Simulation summary

compound, space group, theory, formation energy [eV/atom], measured
molybdenum gallium silicide (MoGa2Si), P4/mmm, r²SCAN, -0.07, -
iron scandium ruthenium telluride (FeSc2RuTe6), Pc, r2SCAN+rVV10, -0.60, -
BGeO5Sc, Cmme, r²SCAN, -2.57, -
nickel chromium selenide (Ni2Cr2Se5), P6_3/mmc, r2SCAN+rVV10, -0.60, -
FeHMnO3, Pbcn, r2SCAN+U+rVV10, -1.64, -
intermetallic TiPtCu2, P2_1/m, r²SCAN, -0.47, -
Mo3As5, C2/m, r2SCAN+rVV10, -0.30, -
calcium ruthenium germanide (CaRu2Ge2), I4/mmm, r²SCAN, -0.56, -
scandium zirconium nitride (ScZr3N5), Pbam, r²SCAN, -1.83, -
Cr2SiOSe4, R3m, r2SCAN+rVV10, -1.13, -
Cu2P, Fm-3m, r2SCAN+rVV10, -0.12, -
KAg2NbSe4, Ama2, HSEsol, -0.76, -
Ag2HfTiO5, P1, r²SCAN, -2.33, -
BiFMnO2, Cc, r2SCAN+rVV10, -1.92, -
Zr5BN4, I4/m, r²SCAN, -1.72, -
GeIrO4, I41md, r²SCAN, -1.35, -
aluminum bismuth phosphide (Al5BiP4), Pca2_1, r2SCAN+rVV10, -0.53, -
chromium germanide (CrGe3), Pmma, r²SCAN, 0.10, -
yttrium thorium iron boride (YThFe4B4), P4/mmm, r²SCAN, -0.31, -
Si2Bi2Se, P2/m, r2SCAN+rVV10, -0.10, -
strontium holmium oxide (SrHo2O4), Pnma, r2SCAN+rVV10, -3.75, -
niobium molybdenum nitride (NbMo4N3), C2/m, r²SCAN, -0.51, -
bismuth platinum aluminum selenide (BiPtAlSe4), Cmc2_1, r2SCAN+rVV10, -0.61, -
lanthanum palladium germanide (La3Pd7Ge4), C2/m, r²SCAN, -0.85, -
tin molybdenum oxide (SnMoO3), P2_1/c, r2SCAN+rVV10, -1.85, -
BaNi2O6Si, P2_1/m, r2SCAN+U, -2.11, -
barium cobalt nitride (BaCoN), P4_2/mmc, r²SCAN, -0.46, -
NiO (nickel monoxide), P6_3/mmc, HSE, -1.45, "NiO (Fm-3m): formation enthalpy = -1.242 eV/atom (298 K, Kubaschewski thermochemical tables)"
lanthanum lutetium telluride (LaLuTe3), Pnma, r2SCAN+rVV10, -1.72, -
intermetallic CoPd2Cu, P-6m2, r²SCAN, 0.03, -
lanthanum chromium cobalt silicide (LaCrCoSi2), P4/nmm, r²SCAN, -0.58, -
O7Sb2Sn, C222_1, r2SCAN+rVV10, -1.62, -